Computed values

trigonal CaRbSbCl6 (P312) by DFT (PBEsol) -> lowest optical-branch frequency at the BZ center (negative for an imaginary mode) 30.21 cm⁻¹, average ε_∞ 2.967, orientationally averaged refractive index in the long-wavelength limit 1.722, double refraction (n_e − n_o) -0.126
monoclinic C6H10Br2N2Pt (P2_1/c), 4 GPa by HSE06+D3 -> volume 10 Å³/atom [experimental value: C6H10Br2N2Pt (P21/c) at ambient pressure: volume = 12.18 Å³/atom (190 K, diffraction)]
trigonal Ga2Mg2O2Se3 (P-3m1) by r2SCAN+D3(BJ) -> volume 18 Å³/atom
tetragonal Mn4V2GeSi (I4mm) by PBEsol+DMFT -> largest long-lived d-shell local moment in the paramagnetic state 0.481 μB, maximum short-time (τ = 0) d-shell moment 1.965 μB, mass enhancement factor 1.492
FeGa6Ge2 (P-62m) by DFT (r2SCAN) -> volume 17 Å³/atom
trigonal Ru-Co-Ag-Al compound RuCoAg2Al6 (P3m1) by HSEsol+SOC -> DOS within ~0.2 eV of E_F 0.270 states/eV per atom
Ba2IrPdO6 (Fm-3m) by DFT (PBEsol) (remark: doubtful) -> ρ_calc 8.331 g/cm3, unit-cell parameter a 8.111 angstrom, ⟨d_NN⟩ (Pd site, 6-fold coordination) 2.091 angstrom
monoclinic Sc-Cd-Ag compound Sc8Cd3Ag (C2/m) by DFT (r2SCAN) -> unit-cell parameter a 9.243 angstrom, cell length b 9.246 angstrom, c-axis lattice parameter 6.794 angstrom, ρ_calc 4.893 g/cm3, average nearest-neighbor distance 3.050 angstrom, conventional-cell β 109.8 deg